Simulation summary

formula & symmetry & method & mean atomic volume [Å^3/atom] & experiment \\
\hline
Bi$_9$I$_2$ & No. 11 & r2SCAN+rVV10 & 37.1 & volume 36.59 Å³/atom (diffraction) \\